Simulation summary

- Fe3Al5 (space group P4/mmm): rMS-RPBEl formation energy -0.3 eV atom⁻¹
- barium iron bismuth oxide (Ba2FeBiO6) (space group #225): r2SCAN (remark: not the ground state; doubtful) magnetic moment per atom 0.3 μB per atom
- magnesium molybdenum nitride (Mg3MoN4) (space group #31), -0.75% isotropic strain within the (010) plane: PBEsol volume per atom 13 A^3/atom
- Co2PtTiSi2 (space group P-4m2): PET-OMat-S (machine-learned potential) (remark: without LO-TO splitting) highest phonon wavenumber at q = 0 (without LO–TO splitting) 397 1/cm
- TaNb3Fe8 (space group R3m), spins ferromagnetic: PBEsol volume per atom 12 A^3/atom
- ordered Cd0.4Hg0.4Zn0.2Se (space group #119), -1% axial strain in the [001] direction: PBEsol elastic strain energy 0.248 meV per atom, uniaxial stress (+ tensile, − compressive) -0.266 GPa
- bismuth oxyselenide (space group #139), -1.5% axial strain in the [100] direction: PBEsol (remark: doubtful: the result may have an error that comes from the set-up or the analysis) average electron effective mass 0.16 m_0 [experiment: unstrained Bi2O2Se (body-centred tetragonal, I4/mmm): electron mass 0.14 m_e (single crystal, in the basal plane, 10 K, ARPES)]
- SnPt2SSe5 (space group #156), +3% biaxial (0001) strain at constant perpendicular cell length: rev-vdW-DF2 computed band-gap energy 0.0 eV
- ScICl (space group #12): LDA DOS near E_F (about ±0.4 eV) 0.766 states/eV per atom
- SrNi2Sn2 (space group I4/mmm): PBEsol DOS near E_F (about ±0.2 eV) 0.652 states/eV per atom
- In2GaB2N5 (space group #160): r2SCAN volume per atom 11 A^3/atom
- intermetallic MoMnOsZn (space group #216): PBEsol volume per atom 13 A^3/atom